Computed values

| Formula | Space group | System | Functional | Remark | Result | experiment |
|---|---|---|---|---|---|---|
| rhombohedral Ga2 Hf1 Ir1 Li2 Pt1 Ta1 | R3m | - | MPB, on r²SCAN with the gap of HSE06 | - | minimum waveguide pitch (two guides, λ = 1550 nm) 818 nm | - |
| monoclinic Ca1 F1 La1 O3 | Cm | - | r2SCAN meta-GGA | - | modulus of rigidity (G) 49 GPa; Young's modulus of elasticity 128 GPa | - |
| tetragonal Dy1 La1 Ni3 O1 P3 | P4/nmm | - | r2SCAN meta-GGA | - | modulus of rigidity (G) 63 GPa; Young's modulus of elasticity 163 GPa | - |
| orthorhombic Ga1 La3 O6 | Cmc2_1 | - | r2SCAN meta-GGA | - | calculated band gap 4.45 eV | - |
| rhombohedral Al1 Ga1 O3 | R-3 | - | r2SCAN meta-GGA | - | average volume per atom 9.1 Å3/atom | - |
| SrGe3Si4 | R-3m | - | r2SCAN meta-GGA | - | density 3.86 g cm⁻³; energy relative to the most stable decomposition products 39 meV per atom; cohesive energy (E_coh) 4.19 eV atom⁻¹; density of states at the Fermi level 0.04 per eV per atom | - |
| tetragonal Al1 Cd1 Cu1 Te4 Zn1 | I-4 | - | PBEsol, with HSE06's band energies | - | weighted electron mobility μ(m*_DOS/m_e)^(3/2) 63 cm²/(V s); mobility of electrons along the unique axis c of a uniaxial crystal 1300 cm²/(V s) | - |
| orthorhombic Ba1 Cd1 O2 | Pnma | - | HSE06 hybrid DFT | - | net magnetization 0.00 Bohr magnetons per atom | - |
| rippite (KNbSi2O7) | - | (101) surface | r2SCAN meta-GGA | may be polar | specific surface energy 1.36 J m⁻² | - |
| rhombohedral B5 Be1 Sc3 | R32 | - | r²SCAN+rVV10 | - | formation energy per atom -0.73 eV atom⁻¹ | - |
| Cs2HgSnTe4 | I-42m | - | DD-r²SCANH with spin-orbit coupling | - | energy by which the lowest direct gap exceeds the band gap with the DD-r2SCANH functional 0.69 eV | - |
| cubic Au1 H1 Rb2 | Fm-3m | - | r2SCAN meta-GGA | - | average volume per atom 31.5 Å3/atom | - |
| orthorhombic B6 Ir1 Re2 | Cmcm | - | r2SCAN meta-GGA | - | average volume per atom 9.1 Å3/atom | - |
| monoclinic Al3 B1 S6 | Pc | - | r2SCAN meta-GGA | - | modulus of rigidity (G) 30 GPa; Young's modulus of elasticity 73 GPa | - |
| trigonal B4 N4 Rb1 | P-3m1 | - | r²SCAN+rVV10, for the best-conducting or the mean polarisation | - | interband onset energy (interband ε₂ = 1, best-conducting or average polarisation) 5.27 eV; energy of the lowest-lying plasmon mode for the most conducting or the mean polarization 1.74 eV | - |
| orthorhombic Ge1 S2 Y3 | Immm | - | r2SCAN meta-GGA | - | principal plasma energy ratio ħω_p,mid/ħω_p,max 0.92; solar absorptivity of a planar surface 60 %; visible light transmittance of a film 10 nm thick 49 %; quasi-static Q_LSPR (−ε_1/ε_2) at 633 nm 0.00; reflectivity at 633 nm 30 %; reflectance contrast between polarisations at 633 nm 3 points | - |
| tetragonal Au1 La5 Te4 | I4/mmm | - | r2SCAN meta-GGA | - | average volume per atom 33.5 Å3/atom | - |
| monoclinic K2 Sb2 Se6 Zr1 | C2/m | - | r²SCAN+rVV10 | - | modulus of rigidity (G) 18 GPa; Young's modulus of elasticity 47 GPa | - |
| cubic Mo1 Tc1 V2 | Fm-3m | - | r2SCAN meta-GGA | - | K_0 256 GPa | - |
| In7GaSe8 | R3m | donors: 5, acceptors: 5, bias: 0.3 | HSE06 with spin-orbit coupling, on the junction's k-mesh | - | calculated band gap of the junction material with spin-orbit coupling 1.25 eV | - |
| hexagonal C1 Ca1 N2 Nb2 | P6_3/mmc | - | r2SCAN meta-GGA | - | density 6.22 g cm⁻³; energy relative to the most stable decomposition products 1 meV per atom; cohesive energy (E_coh) 6.50 eV atom⁻¹; density of states at the Fermi level 0.18 per eV per atom | - |
| orthorhombic Fe1 Nb2 O12 Ti3 | Pmna | - | r²SCAN+U | - | density 4.83 g cm⁻³; energy relative to the most stable decomposition products 32 meV per atom | - |
| trigonal Be2 C5 Nb4 | P-3m1 | - | r2SCAN meta-GGA | - | formation energy per atom -0.52 eV atom⁻¹ | - |
| B2 ScRh | - | - | r2SCAN meta-GGA | - | formation energy per atom -1.07 eV atom⁻¹ | formation enthalpy = -189 kJ/mol (powder, direct synthesis calorimetry) |